Calculated properties

elpasolite K2NaAlF6, (110)-plane biaxial strain: +1% by PBEsol => density 2.967 g/cm3, average nearest-neighbor distance ⟨dNN⟩ 2.072 Å, distance from potassium to the closest atom in its first coordination shell 2.860 Å, longest K–neighbour distance in the first coordination sphere 2.907 Å, lattice strain Δd/d0 of the (110) planes -0.667 % [expt.: unstrained K2NaAlF6 (elpasolite, Fm-3m): density 3.002 g/cm³ (calculated from X-ray cell)]
BaPbHfZrO6 (#47), ε_[010] = +1%, uniaxial by HSE06@PBE => theoretical smallest valence-to-conduction band gap at the same k-point 4.824 eV
ordered InAs0.4Sb0.6 (#160) by PBEsol => density 5.660 g/cm3, average nearest-neighbor distance ⟨dNN⟩ 2.718 Å, unit-cell parameter a 4.489 Å, lattice constant c 54.93 Å, average distance from the As site to its 4 nearest neighbors 2.688 Å
Ti3NiSi4 (#6), ε_[001] = +1.5%, uniaxial by PBE => unit-cell parameter a 4.955 Å, unit-cell edge length b 3.790 Å, lattice constant c 6.201 Å, density 4.570 g/cm3, average nearest-neighbor distance ⟨dNN⟩ 2.433 Å, distance from titanium to the closest atom in its first coordination shell 2.491 Å
ordered Ga0.75Al0.25 (#139), 4 GPa by PET-OMat-S (machine-learned potential) => average volume per atom 17.1 Å³ per atom
MnO (#119), (001) biaxial strain, ε∥ = +1.5%, ε⊥ = 0 by PBE+U => largest single-site spin moment (m_max) 4.447 μ_B [expt.: unstrained MnO (Fm-3m): ordered moment 5 μB (for Mn, neutron diffraction)]
AlCu (P-6m2), -1% uniaxial strain along [1-100] by PBE => lowest optical-branch frequency at the BZ center (negative for an imaginary mode) 169.9 cm⁻¹
ordered Hf0.25Zr0.75O2 (#115) by PBEsol => Hill-averaged shear modulus GH 75.00 GPa, E_VRH 199.4 GPa, elastic constant C11 379.8 GPa, elastic constant C12 229.1 GPa, elastic constant C13 66.94 GPa
ScInN2 (R-3m) by BLYP (remark: doubtful: it includes the strain energy of another functional's geometry) => E_f -0.70 eV atom⁻¹
2H delafossite CuInO2 by MACE-MPA-0 (machine-learned potential) => Hill-averaged shear modulus GH 32.05 GPa, E_VRH 87.57 GPa, elastic constant C11 146.4 GPa, elastic constant C12 64.35 GPa, elastic constant C13 83.59 GPa, elastic constant C33 278.1 GPa
BiNbBr8 (#12), (001)-plane biaxial strain: -1.5% by PBE+D3(BJ) => E_strain 1.693 meV per atom, average of the two in-plane principal stresses (tension taken as positive) -0.529 GPa
Sc3NiC4 (#71) by LDA => average volume per atom 10.6 Å³ per atom
WMoS2Se2 (#156), 0.5 GPa by PBE+D3(BJ) => average volume per atom 18.3 Å³ per atom
TaAl5 (#167), ε_[0001] = +0.75%, uniaxial by PBEsol => average volume per atom 16.0 Å³ per atom
fcc Ti by PBE => density of states N(E) averaged over approximately EF ± 0.2 eV 1.720 states/eV per atom, mean magnitude of the group velocity on the Fermi surface 3.376 10⁵ m/s, Hill-averaged shear modulus GH 36.90 GPa, E_VRH 99.50 GPa, elastic constant C11 133.9 GPa, elastic constant C12 96.87 GPa [expt.: Ti (P63/mmc): Young's modulus 116 GPa (ultrasonic pulse-echo); Ti (α (hcp), P63/mmc): shear modulus 44 GPa (293 K)]
Mn3Ni3Sn2 (#99) by PBEsol => net magnetization 1.07 Bohr magnetons per atom [expt.: Ni1.5Mn1.5Sn (alloy, Fm-3m): saturation moment per atom 1 μB (3 K, SQUID M(H) extrapolated from 7 T to zero field)]